According to PBE, Cd3 S2 Te1 (11-20) (P-3m1) (4.0 Å film) has a surface energy per unit area of 0.1 J/m^2.
At the vdW-DF-cx level, a sheet of orthorhombic germanium monosulfide (Pnma) (1 layer) shows an EA of 3.4 eV. Experimentally, GeS (Pnma) has an electron affinity of 4.11 eV (photoemission ionisation energy minus band gap).
According to r2SCAN, Co1 Hf1 Ni1 Si2 (I-4m2) has a N(E) within ~0.4 eV of E_F of 0.411 states/eV per atom, a spin polarisation in the vicinity of the Fermi level of 4.46 % and a maximum spin magnetic moment on a single atom of 0.839 μ_B.
At the PET-OMat-S (machine-learned potential) level, Hf2ZrCN2 (I4mm) (remark: without LO-TO splitting) shows a highest optical phonon frequency at Γ of 568 cm^-1.
At the PBEsol level, In2AlBSb2As2 (Cmm2) shows a theoretical band-gap energy of 0.0 eV.
According to HSE06, Cu3Au-type Pd3Sn (111) (11.5 Å film) has a theoretical band-gap energy of 0.0 eV.
At the PBE level, Ir1 La1 Si3 (100) (I4mm) (4.3 Å film) shows a theoretical band-gap energy of 0.0 eV. Experimentally, bulk Ir1 La1 Si3 (I4mm) has a band gap of 0 eV (a metal, no gap).
At the PBE level, the (010) surface of niobium diarsenide (NbAs2) (C2/m) (3.4 Å film) shows an avg. NN distance r_NN of 2.465 angstrom, a distance between the top and bottom atomic planes of the slab of 3.473 angstrom and a shortest interatomic contact of 2.441 angstrom.